First-principles data

Within PBEsol, HfMo₂Si₃C₆ in P3m1, no. 156 is found to have a volume of 12 Å³ per atom. ordered FeAl₁.₅Ga₀.₅ in C2, no. 5 was studied in PBEsol, where its volume equals 13 Å³ per atom. In₃S₄ in C2/m, no. 12 was studied in r²SCAN, where its volume equals 23 Å³ per atom. Experiment gives In3S4 (Fd-3m) a volume of 22.02 Å³/atom (diffraction). TaIrGe in P4̄2m, no. 111 was studied in PET-OMat-S (machine-learned potential), where its volume equals 19 Å³ per atom.